compound & symmetry & case & functional & result \\
\hline
Ti$_3$Si & Pm-3n & - & r²SCAN & formation energy per atom -0.45 eV/atom \\
PtGaTaTe$_5$ & P2$_1$/m & - & r2SCAN+rVV10 & net magnetic moment μ 0.00 μ_B/atom \\
ZrNb$_2$C$_2$ & Immm & - & r²SCAN & shear modulus 135 GPa; Young's modulus E 332 GPa \\
CrGe$_4$ & Cmmm & - & r²SCAN & ρ$_{calc}$ 6.57 g/cm³; energy relative to competing phases 69 meV/atom; cohesive energy 3.74 eV/atom; N(E$_F$) 0.15 per eV per atom \\
Y$_5$Sb$_3$O$_{14}$ & P1 & nonmagnetic calculation & r²SCAN & formation energy per atom -2.92 eV/atom \\
SrSb$_2$Te$_4$ & P-3m1 & - & r²SCAN & ρ$_{calc}$ 5.72 g/cm³; energy relative to competing phases 27 meV/atom; cohesive energy 2.93 eV/atom \\
Sr$_3$SnO$_4$ & Pa-3 & - & r²SCAN & formation energy per atom -2.59 eV/atom \\
Ta7Ir6Cu & P4/mmm & - & r²SCAN & cell volume per atom 15.7 Å³ per atom \\
Sc$_2$MoN & Pmm2 & - & r²SCAN & cell volume per atom 15.4 Å³ per atom \\
Ga$_2$MoO$_6$ & Cmc2$_1$ & - & r²SCAN & formation energy per atom -2.00 eV/atom \\
SmAsS & Pnma & - & the Hubbard-I limit (on PBEsol, with multiplets scaled to measurement) & energy of the unoccupied 4f level above the Fermi level 2.15 eV; Hubbard-I lanthanide valency 3 \\
TaReB & Pmma & - & revTPSS & shear modulus 206 GPa; Young's modulus E 514 GPa \\
Co$_7$Ni$_2$Al & P4/mmm & - & r²SCAN & incompressibility 198 GPa \\
InC & P-3 & - & r2SCAN+rVV10 & formation energy per atom 0.03 eV/atom \\
ZrSi$_6$ & Cmcm & - & r²SCAN & cell volume per atom 19.4 Å³ per atom \\
Co$_2$TaGe & I4/mmm & - & r²SCAN & cell volume per atom 12.9 Å³ per atom \\